First-principles data

- trigonal O6Ru2Sr [P-31m, #162]: PBE largest local moment 1.08 μB, magnetization 0.00 T, energy by which FM order is favored over the best competing order -91 meV per magnetic atom [expt.: ordered moment = 1.4 μB (for Ru, roughly)]
- IrSbTe [P213], compare: elements: PBEsol PBEsol band gap 0.57 eV